* CoMnSiTi (F4̄3m): DFT (r2SCAN) r2SCAN-calculated gap in the absence of spin-orbit effects 0.61 eV
* C₁₃H₁₀BrNO₂ (P1̄): DFT (r2SCAN) r2SCAN-calculated gap in the absence of spin-orbit effects 2.31 eV
* BaCuS₃Sc (Cmcm): DFT (r2SCAN) r2SCAN-calculated gap in the absence of spin-orbit effects 1.06 eV; vs observed: band gap 2.06 eV (powder, diffuse reflection spectroscopy)
* CsO₄Tc (Pnma): DFT (r2SCAN) r2SCAN-calculated gap in the absence of spin-orbit effects 4.04 eV
* C₈H₁₃NO₇ (P1̄): DFT (r2SCAN) r2SCAN-calculated gap in the absence of spin-orbit effects 3.05 eV
* O₇PdY₄ (P1̄): DFT (r2SCAN) r2SCAN-calculated gap in the absence of spin-orbit effects 1.55 eV
* Sr2Ti6O11N2 (Cm): DFT (r2SCAN) r2SCAN-calculated gap in the absence of spin-orbit effects 2.62 eV
* C₁₁H₁₄O₈ (P2₁): DFT (r2SCAN) r2SCAN-calculated gap in the absence of spin-orbit effects 4.53 eV
* BaGaO₇ScZn₃ (P6₃mc): DFT (r2SCAN) r2SCAN-calculated gap in the absence of spin-orbit effects 2.99 eV
* Ga₂S₂Te (I4₁md): DFT (r2SCAN) r2SCAN-calculated gap in the absence of spin-orbit effects 2.46 eV
* AlGaO₃ (Pna2₁): DFT (r2SCAN) r2SCAN-calculated gap in the absence of spin-orbit effects 4.35 eV; vs observed: AlGaO3 (alloy, R-3c): band gap 6.45 eV (film, XPS energy-loss onset)
* O₄PdS (P4₂/m): DFT (r2SCAN) r2SCAN-calculated gap in the absence of spin-orbit effects 1.90 eV
* In2GaBr3 (Immm): DFT (r2SCAN) r2SCAN-calculated gap in the absence of spin-orbit effects 1.23 eV
* Bi₃Br₂KO₄ (Amm2): DFT (r2SCAN) r2SCAN-calculated gap in the absence of spin-orbit effects 2.76 eV
* Ac₃AtO₄ (P4/mmm): DFT (r2SCAN) r2SCAN-calculated gap in the absence of spin-orbit effects 2.94 eV
* CeCl₈Cs₂ (C2/m): DFT (r2SCAN) r2SCAN-calculated gap in the absence of spin-orbit effects 1.77 eV
* AgGa2VO6 (C2/c): DFT (r2SCAN) r2SCAN-calculated gap in the absence of spin-orbit effects 2.48 eV